Calculations on orthorhombic Re₄Os₅Pd in Amm2, no. 38 with r²SCAN yield an average volume per atom of 14 A^3/atom.
In experiments on SrBe2N2 (I4/mcm), the volume is 11.93 Å³/atom (diffraction). With r²SCAN, we obtain for tetragonal SrBe₂N₂ in I4/mcm, no. 140 (non-spin-polarized) an average volume per atom of 12 A^3/atom.
Calculations on orthorhombic MnCrTe₂Cl in Pnma, no. 62 with r2SCAN+rVV10 yield an average volume per atom of 25 A^3/atom.
As measured, SiO2 (P3221) has a volume of 12.58 Å³/atom (298 K, diffraction). Calculations on α-quartz SiO2 in P3221 with r2SCAN+U yield an average volume per atom of 13 A^3/atom.
Calculations on hexagonal Rh₃CdPb₂ in P6/mmm, no. 191 with r²SCAN yield an average volume per atom of 20 A^3/atom.
With GGA-PBE, we obtain for cubic ZrH₃ in Pm3̄n, no. 223 an average volume per atom of 7 A^3/atom.
Calculations on monoclinic Li₇CuFe₂O₁₀ in C2, no. 5 with r2SCAN+U yield an average volume per atom of 8 A^3/atom.
Calculations on trigonal CrVI₆ in P3̄1m, no. 162 with r2SCAN+rVV10 yield an average volume per atom of 35 A^3/atom.